First-principles data

r2SCAN predicts that Ni4Cu2Zn (C2/m) has a magnitude of e²qQ/h at the Zn site of 3.58 MHz and a frequency of the uppermost Zn NQR line of 1.07 MHz.
r2SCAN+rVV10 gives Np2O3Cl4 (P-1) a Cl 3p PDOS per atom integrated over occupied states of 5.2 and a Cl 3p-band center vs. VBM (occupied states) of -1.85 eV.
r2SCAN predicts that In6Ga2Sn (C2/m) (remark: elastically unstable) has an elastic constant C46 of 3.6 GPa.
r2SCAN predicts that AgPtF5 (C2/c) has a shortest Pt–F bond length of 1.95 Å and a shortest Ag–F bond length of 2.26 Å.
r2SCAN gives La6ZnGe2S14 (P3) an electron effective mass m* of 1.10 mₑ.
r2SCAN predicts that PdPtCuIn (I-4m2) has an abs. cross section per particle volume (small sphere in water, 400–700 nm) of 21 μm²/μm³ and an abs. cross section per particle volume (small sphere in water, 700–1350 nm) of 5.4 μm²/μm³.
r2SCAN+U+rVV10 predicts that Na2SrMnBr6 (R3) has a N_v at 300 K of 6.6e+20 cm^-3, an energy separation to the next valence band of the same spin of 0.00 eV and a splitting between the highest spin-up and highest spin-down valence states of 0.37 eV.
r2SCAN predicts that Pd8Al2Si (C2/m) has an unscreened Drude ħω_p of 4.19 eV, a minimum unscreened plasma energy over polarizations of 3.78 eV, a ħω of the lowest plasmon of 16.31 eV, a −ε′/ε″ (633 nm) of 0.25, an absorptance averaged over the solar spectrum in the opaque limit of 38 % and a luminous transmittance T_lum for a 10 nm thin film of 26 %.
r2SCAN predicts that Ca2Cu3Al (P63/mmc) has a DOS(E_F) of 0.47 per eV per atom.
r2SCAN predicts that Fe2Co3Pt (P-1) has a N_3d(E_F) of Fe in states/(eV·Fe atom) of 0.49, a N_3d(E_F) of Co in states/(eV·Co atom) of 0.65 and a N_5d(E_F) of Pt in states/(eV·Pt atom) of 0.24.
r2SCAN predicts that Y2Ni6B (R-3m) has an unscreened Drude ħω_p of 2.86 eV, a minimum unscreened plasma energy over polarizations of 2.59 eV, a ħω of the lowest plasmon of 13.91 eV, an absorptance averaged over the solar spectrum in the opaque limit of 43 %, a luminous transmittance T_lum for a 10 nm thin film of 20 % and a spectral extent of optical hyperbolicity of 0.00 eV.
r2SCAN+rVV10 shifted to the HSE06 gap gives defect chalcopyrite cadmium gallium telluride (I-4) a calculated E_onset − E_g of 0.05 eV, an energy at which direct absorption first reaches 10 per micrometre of 2.64 eV, a direct-transition absorption coefficient α(589 nm) of 1.3 per μm and a theoretical maximum power conversion efficiency of a 0.5 μm thick solar cell from direct absorption of 20.3 %.
HSE06 predicts that C6H6As2Cl4N2 (P-1) has a calculated minimum direct band gap of 3.88 eV and a calculated band-gap energy (incl. SOC) of 3.78 eV.
r2SCAN predicts that Y4Co3C5 (C2/m) has a DOS(E_F) of 0.33 per eV per atom.
r2SCAN+rVV10 gives the 119Sn Mössbauer spectrum of RbBeSnBr5 (C2/c) a Sn Mössbauer isomer shift with respect to CaSnO3 or SnO2 of 4.23 mm/s, a ΔE_Q(Sn) of 0.92 mm/s, a main component V_zz of the EFG tensor at Sn of -10.9 ×10²¹ V/m² and a (V_xx − V_yy)/V_zz at the Sn site of 0.28.
r2SCAN+rVV10 gives KTlB2Br8 (R-3) a splitting of the top two valence bands of 0.00 eV.
r2SCAN predicts that the 119Sn Mössbauer spectrum of Mg2Ag5Sn (I4/mmm) has a Sn Mössbauer isomer shift with respect to CaSnO3 or SnO2 of 2.08 mm/s, a ΔE_Q(Sn) of -0.52 mm/s, a main component V_zz of the EFG tensor at Sn of 6.22 ×10²¹ V/m² and a (V_xx − V_yy)/V_zz at the Sn site of 0.00.
r2SCAN+U+rVV10 shifted to the HSE06 gap gives Cs2MnAuBr6 (I4/mmm) a n_o(589 nm) of 1.53 and a refractive index n in the crystallographic c direction at λ = 589 nm of 1.91.
r2SCAN predicts that YZr (Pbcm) has a main component V_zz of the EFG tensor at Y of 3.69 ×10²¹ V/m², a (V_xx − V_yy)/V_zz at the Y site of 0.98, a main component V_zz of the EFG tensor at Zr of 3.31 ×10²¹ V/m², a (V_xx − V_yy)/V_zz at the Zr site of 0.51, a magnitude of e²qQ/h at the Zr site of 14.1 MHz and a frequency of the uppermost Zr NQR line of 4.04 MHz.
r2SCAN gives Sr2CrN3 (Cmcm) an atomic volume of 16.3 Å^3/atom. When Sr2CrN3 (P-1) is measured, the volume is 15.60 Å³/atom (173 K, diffraction).
r2SCAN gives the 119Sn Mössbauer spectrum of Ag3Au12Sn (P4/mmm) a Sn Mössbauer isomer shift with respect to CaSnO3 or SnO2 of 2.23 mm/s, a ΔE_Q(Sn) of -0.21 mm/s, a main component V_zz of the EFG tensor at Sn of 2.51 ×10²¹ V/m² and a (V_xx − V_yy)/V_zz at the Sn site of 0.00.
r2SCAN gives CeYCu2Si2 (P-3m1) a Ce atomic magnetic moment μ(Ce) of 0.93 μ_B.
r2SCAN+U shifted to the HSE06 gap gives SrNi2Sn2O7 (I4/mmm) a static refractive index n(0) of 1.97, a high-frequency dielectric constant of 3.89, a n(589 nm) of 2.02, a Δn (long-wavelength limit) of 0.001, a birefringence value (Δn) at λ = 589 nm of 0.004 and a reciprocal dispersive power of 31.
r2SCAN gives Ag2HgO2 (P43212) an avg. Bader charge (Ag) of 0.51 e, an avg. Bader charge (Hg) of 0.94 e and an avg. Bader charge (O) of -0.98 e.